DFT results

DFT (PBEsol) run on Ti6RhPd (Pm-3) finished: E_f = -0.40 eV/atom
rev-vdW-DF2 run on TeSeO4 (Pmm2) finished: mean atomic volume = 15.6 Å³/atom; vs expt.: TeSeO4 (P1): volume = 15.14 Å³/atom (diffraction)
DFT (PBEsol) run on Co3Hf2Y (P4/mmm) finished: E_f = -0.34 eV/atom
vdW-DF2 run on Hf2TiTe6 (C2/m) (remark: doubtful: it includes the strain energy of another functional's geometry) finished: E_f = -0.64 eV/atom
DFT (PBEsol) run on Sc3Ga2Al3P8 (Cmm2) finished: electron band mass = 0.35 m_e
hybrid DFT (HSE06) run on NaZrPO5 (C2/c), +3.6% biaxial strain in the (001) plane (remark: doubtful) finished: extinction coefficient k at 193 nm = 0.237
MACE-MPA-0 (machine-learned potential) run on Zn4Co5Ta (P4/mmm) finished: E_f = -0.06 eV/atom
DFT (r2SCAN) run on HgCaPH (P63mc) finished: calculated band gap = 0.93 eV
vdW-DF-cx run on PbIn2 (Fm-3m) (remark: doubtful) finished: near-Fermi-level density of states (DOS, window half-width ≈ 0.2 eV) = 0.295 states/eV per atom
r2SCAN+SOC run on Ta13Cu3 (Amm2) finished: mean atomic volume = 17.0 Å³/atom
hybrid DFT (HSE06) run on TaCs2OBr5 (I4mm), 4.5 GPa finished: mean atomic volume = 28.5 Å³/atom
HISS run on GaCdAg6 (P4/mmm), in the Ag6ZnGa lattice finished: near-Fermi-level density of states (DOS, window half-width ≈ 0.2 eV) = 0.269 states/eV per atom